r²SCAN run on ordered Ta0.5Nb2.5C2 (C2/m, #12) finished: net magnetization = 0.00 μB per atom
r²SCAN run on Ni3Cu2Al (P-3m1) finished: E_f = -0.23 eV atom⁻¹
r²SCAN run on tetragonal rutile vanadium dioxide finished: volume per atom = 9.7 Å^3/atom; vs measured: volume = 9.77 Å³/atom (diffraction)
r2SCANh run on Ag24NbP7Se32 (Cm) finished: volume per atom = 24.8 Å^3/atom